First-principles data

Fr2NaAlF6 [Fm-3m, No. 225]
functional: DFT (PBEsol)
Poisson's ratio νH in the Hill approximation: 0.350

CaMn2As2 [P21/m, No. 11]
functional: PET-OMat-S (machine-learned potential)
enthalpy of formation: -0.5 eV/atom

Ba2TcH7 [Cm, No. 8], shear strain of +6.75% between the [001] and [010] directions
functional: hybrid DFT (HSE06)
calculated bandgap: 2.7 eV

ScPdGa5 [P4/mmm, No. 123]
functional: DFT (PBEsol)
K0: 93 GPa

ScAuZnIn [F-43m]
functional: DFT (r2SCAN)
electron mean free path at 300 K: 8.062 nm

LiAsF6 [Fm-3m]
functional: DFT (PBEsol)
remark: without LO-TO splitting
highest-frequency Γ mode without LO–TO splitting: 671 cm^-1
experiment: LiAsF6 (R-3): highest zone-centre phonon = 712 cm⁻¹ (powder, infrared absorption)

Na2TlAsSe4 [I-42m, No. 121]
functional: DFT (r2SCAN)
softest optical mode frequency at q = 0 (negative if unstable): 23.72 cm^-1
⟨ε∞⟩: 5.570
mean long-wavelength refractive index: 2.360

K2ThCu2S4 [C2/m, No. 12], 1.5 GPa
functional: PET-OMat-S+D3(BJ) (machine-learned potential)
softest optical mode frequency at q = 0 (negative if unstable): 77.85 cm^-1

Sc2AgGa3 [Pmm2, No. 25], 12 GPa
functional: DFT (r2SCAN)
softest optical mode frequency at q = 0 (negative if unstable): 88.64 cm^-1

Hf3SnO8 [P-43m]
functional: DD-RSH-CAM
calculated minimum direct energy gap: 6.799 eV

BePb3Sn2Te6 [C2/m, No. 12]
functional: hybrid DFT (HSE06)
calculated bandgap: 0.5 eV

ordered Cs1.5Rb0.5LiP [Pm, No. 6], +1.5% uniaxial strain parallel to [100]
functional: rev-vdW-DF2
average volume per atom: 35 Å³ per atom